Simulation summary

HSE run on scheelite-type CaMoO4, Sn substitutional on Ca, 1 in 4 finished: calculated widest gap near the Fermi level = 3.426 eV, calculated gap between filled and empty levels = 3.426 eV [measured: undoped CaMoO4 (tetragonal scheelite, I41/a): band gap = 4.5 eV (single crystal, optical absorption)]
WC run on ordered In0.5Al0.5Sb (R3m), under -1% of biaxial strain in the (0001) plane ({111} on the underlying cubic axes) finished: calculated widest gap near the Fermi level = 0.382 eV, calculated gap between filled and empty levels = 0.382 eV
HSE run on ordered In0.25Ga0.75P0.5As0.5 (R3m), Sn substitutional on As (site 1 of 4), 1 in 12 finished: calculated widest gap near the Fermi level = 0.690 eV, calculated gap between filled and empty levels = 0.000 eV
HSE run on YSc3In2N6 (P2/m), neutral antisite Sc on the In sublattice, 24-atom cell finished: calculated widest gap near the Fermi level = 1.821 eV, calculated gap between filled and empty levels = 1.821 eV
GW (G₀W₀@HSE06) run on alpha-Li2O, B substitutional on Li, 1 in 32 finished: calculated widest gap near the Fermi level = 6.720 eV, calculated gap between filled and empty levels = 6.720 eV [measured: undoped Li2O (Fm-3m): optical gap = 6.6 eV (optical absorption)]
HSE run on Bi2Se3O10 (C2/c), Te substitutional on Bi, 1 in 4 finished: calculated widest gap near the Fermi level = 2.272 eV, calculated gap between filled and empty levels = 2.272 eV, net spin moment of the cell = 1 μB, largest spin moment on one atom = 0.199 μB
HSE run on kesterite Cu2ZnSnSe4 (I-4) (remark: doubtful) finished: calculated widest gap near the Fermi level = 0.795 eV [measured: band gap = 1.05 eV (single crystal, electrolyte electroreflectance)]
r²SCAN run on YSc3Al2N6 (Cm), O substituting for N (next to 1 Al and 5 Sc), 16.7% O finished: calculated widest gap near the Fermi level = 1.337 eV, calculated gap between filled and empty levels = 0.000 eV